Ba6Mg11F34 (P-1): calculated and measured properties

### Volume
| source | value | notes |
|---|---|---|
| r²SCAN | 13.16 Å³/atom | calculated |
| expt. | 13.25 Å³/atom | diffraction |